{"formula": "monoclinic Ba4HfSnO8", "sg": "C2/m", "xc": "HSE06@PBE", "calculated Eg (direct) [eV]": 5.280}
{"formula": "orthorhombic AgAuTe", "sg": "Cmcm", "xc": "GGA-PBE", "remark": "without LO-TO splitting", "top zone-centre optical mode [cm-1]": 181}
{"formula": "tetragonal ordered Cd0.2Mg0.8O", "sg": "I-4m2", "case": "biaxially strained by -0.8% in the (001) plane", "xc": "B3LYP", "calculated Eg (direct) [eV]": 3.756}
{"formula": "tetragonal Sr2TiNbO6", "sg": "I4/m", "xc": "BLYP", "calculated band gap [eV]": 0.00}
{"formula": "WMo2ReS8", "sg": "Pmm2", "case": "+2% uniaxial strain along [100]", "xc": "GFN1-xTB (tight binding)", "remark": "doubtful: it relaxed to a cell whose proportions differ from the given one's by over 8%", "volume per atom [Å^3/atom]": 17.6}
{"formula": "face-centered cubic copper", "xc": "GGA-PBE", "elastic stiffness constant C44 [GPa]": 78.28, "Poisson's ratio (Voigt–Reuss–Hill average)": 0.338, "speed of sound (longitudinal, polycrystalline) [km s⁻¹]": 4.845, "polycrystalline shear wave velocity [km s⁻¹]": 2.395, "Debye temperature ΘD from the average sound velocity [K]": 349.9, "measured": "C44 75 GPa (from elastic measurements), Poisson's ratio 0.34 (fcc, 293 K), longitudinal speed of sound 5.01 km/s (298 K), transverse speed of sound 2300 m/s, or 2.3 km/s (fcc), Debye temperature 315 K (fcc, mean value)"}
{"formula": "hexagonal ordered HgS0.5Se0.5", "sg": "P63mc", "xc": "PET-MAD-S 1.6 (machine-learned potential)", "polycrystalline shear modulus in the Voigt-Reuss-Hill approximation [GPa]": 13.45, "Young's modulus (Voigt–Reuss–Hill average) [GPa]": 37.02, "elastic stiffness constant C11 [GPa]": 67.72, "elastic stiffness constant C12 [GPa]": 43.27, "elastic stiffness constant C13 [GPa]": 36.22, "elastic stiffness constant C33 [GPa]": 80.96}
{"formula": "cubic ordered In0.75Ga0.25P", "sg": "P-43m", "case": "uniaxially strained by -1% along [110]", "xc": "MACE-MPA-0+D3(BJ) (machine-learned potential)", "strain energy Es [meV per atom]": 0.690, "applied uniaxial stress (σ > 0 for tension) [GPa]": -0.914}
{"formula": "Zr3TiO8", "sg": "C222", "xc": "GGA-PBEsol", "volume per atom [Å^3/atom]": 13.5}
{"formula": "tetragonal lanthanum diiodide (LaI2)", "sg": "I4/mmm", "xc": "r2SCAN+D3(BJ)", "mean density of states in a window of roughly ±0.2 eV centred on EF [states/eV per atom]": 0.375, "average Fermi velocity [10⁵ m/s]": 4.587}
{"formula": "monoclinic Ni3Sn2Sb2", "sg": "Cm", "case": "biaxially strained by +1% in the (001) plane", "xc": "DFT-LDA", "cell length a [Å]": 12.16, "b lattice parameter [Å]": 4.031, "c [Å]": 5.160, "density ρ [g/cc]": 8.885, "mean distance to the closest neighbouring atom [Å]": 2.554, "min. Sn–1NN distance [Å]": 2.511}
{"formula": "rhombohedral dibismuth tritelluride (Bi2Te3)", "sg": "R-3m", "case": "biaxially strained by +1% in the (0001) plane", "xc": "PBE+D3(BJ)", "volume per atom [Å^3/atom]": 33.7, "measured": "unstrained Bi2Te3 (R-3m): volume 33.95 Å³/atom (diffraction)"}
{"formula": "tetragonal RuCoPtSi6", "sg": "I4mm", "xc": "GGA-PBE", "volume per atom [Å^3/atom]": 14.7}
{"formula": "tetragonal ZrCrN2", "sg": "P4/mmm", "xc": "GGA-PBEsol", "volume per atom [Å^3/atom]": 10.5}
{"formula": "Cd2Mn2SeTe3", "sg": "Cm", "case": "+3% biaxial strain in the (001) plane", "xc": "DFT-LDA", "maximum local spin moment [Bohr magnetons]": 4.739}
{"formula": "trigonal yttrium oxide sulfide", "xc": "HSE03", "calculated Eg (direct) [eV]": 4.176}
{"formula": "bcc elemental iron", "xc": "rSCAN", "volume per atom [Å^3/atom]": 11.6, "measured": "volume 11.78 Å³/atom (298 K, diffraction)"}
{"formula": "cubic Sn3As4", "sg": "P-43m", "xc": "GGA-PBE", "bulk modulus K [GPa]": 35}
{"formula": "zinc-blende GaSb", "sg": "F-43m", "xc": "PBEsol+D3(BJ)", "Poisson's ratio (Voigt–Reuss–Hill average)": 0.260, "empirical-model Hv [GPa]": 4.920, "speed of sound (longitudinal, polycrystalline) [km s⁻¹]": 4.170, "polycrystalline shear wave velocity [km s⁻¹]": 2.376, "Debye temperature ΘD from the average sound velocity [K]": 260.4, "measured": "Poisson's ratio 0.3 (sphalerite), microindentation hardness 4.48 GPa, longitudinal speed of sound 4.26 km/s (298 K), transverse speed of sound 2.52 km/s, Debye temperature 266 K (zincblende, 300 K)"}
{"formula": "rutile hafnium dioxide", "sg": "P42/mnm", "xc": "GW (G0W0@LDA)", "calculated band gap [eV]": 5.86, "measured": "HfO2 (phase not stated): band gap 5.68 eV (approximate value)"}
{"formula": "tetragonal TlRbPb2I6", "sg": "P4/mmm", "xc": "GGA-PBE", "reciprocal of the direction-averaged inverse hole effective mass [m0]": 0.131}
{"formula": "R8 elemental silicon", "xc": "SevenNet-0 (machine-learned potential)", "remark": "without LO-TO splitting", "top zone-centre optical mode [cm-1]": 336, "measured": "Si (diamond, Fd-3m): highest zone-centre phonon 521 cm⁻¹ (Raman scattering)"}
{"formula": "Hf2ZrSiSe8", "sg": "Amm2", "case": "at 1 GPa", "xc": "PET-MAD-S 1.6+D3(BJ) (machine-learned potential)", "volume per atom [Å^3/atom]": 24.5}
{"formula": "In4Se3S", "case": "sheet, +2.4% biaxial strain in its plane", "xc": "HSE06@PBE", "calculated band gap [eV]": 1.82}